Computed values

crystal  space group  case  theory  remark  atomic volume [Å³/atom]  experiment
CoPd3GeSi3  Pm, no. 6  (001) plane strained biaxially by -1%  DFT-PBE  -  14.5  -
MgCr2O4  Fd-3m  -  DFT-PBEsol  not the ground state  10.4  volume = 10.33 Å³/atom (diffraction)
calcium palladium germanide CaPd2Ge2  I4/mmm, no. 139  -  DFT (r2SCAN)  -  18.8  -
titanium nickel silicide Ti3NiSi8  Pm-3m, no. 221  -  LAK  -  16.8  -
intermetallic VW2  Fmmm, no. 69  -  MACE-MPA-0 (machine-learned potential)  -  15.4  -
TaNbCN  P3m1  at 2.5 GPa  PET-MAD-S 1.6 (machine-learned potential)  -  10.8  -
Hf3Nb3CrN7  Cm  -0.75% biaxial strain in the (010) plane  SevenNet-0 (machine-learned potential)  -  11.1  -
SnGeSi2O8  Cmm2  -  LAK  -  9.3  -
cesium gold oxide CsAuO  Cmcm, no. 63  -  PBE+U+D3  -  31.0  CsAuO (I4/mmm): volume = 26.54 Å³/atom (diffraction)
gallium indium aluminum nitride Ga6InAlN8  P-42m, no. 111  -  GFN1-xTB (tight binding)  -  13.3  -
HfTi4C2N3  R3m, no. 160  (0001) plane strained biaxially by +1%  DFT (r2SCAN)  -  10.4  -
Sn3Ge2SiN8  C2/m, no. 12  uniaxial strain ε = +1% along [001]  DFT-PBEsol  -  11.3  -
ScInO3  R3c  -  PET-MAD-S 1.6 (machine-learned potential)  -  12.2  -
GeSi2  Cm, no. 8  -  DFT-PBEsol  -  20.9  -
Pd2SeTe  P-6m2, no. 187  (11-20) plane strained biaxially by +1%  DFT-PBE  -  20.5  -
Sn3Ge2Pb  Imm2, no. 44  -  DFT-PBEsol  -  31.4  -
Ti2SiGe  Pmma, no. 51  (010) plane strained biaxially by +2%  DFT (r2SCAN)  -  17.7  -
beta-Pd3Mg  Pm-3m, no. 221  -  DFT-PBE  -  15.6  -
cubic vanadium(III) nitride  -  -  GFN1-xTB (tight binding)  -  8.3  volume = 8.77 Å³/atom (diffraction)
gold sesquioxide (Au2O3)  Fdd2, no. 43  -  DFT (r2SCAN)  -  13.3  volume = 12.95 Å³/atom (diffraction)
LiAg3Cl2Br2  P4mm  -  DFT-PBE  -  22.9  -
CaSrNF  R3m  -  PET-MAD-S 1.6 (machine-learned potential)  -  17.2  -
molybdenum diboride (MoB2)  P63/mmc, no. 194  (11-20) plane strained biaxially by +3%  DFT-PBEsol  -  9.8  unstrained MoB2 (P6/mmm): volume = 8.27 Å³/atom (diffraction)
lithium titanium selenide LiTi2Se4  Fd-3m, no. 227  -  MACE-MPA-0 (machine-learned potential)  -  22.1  -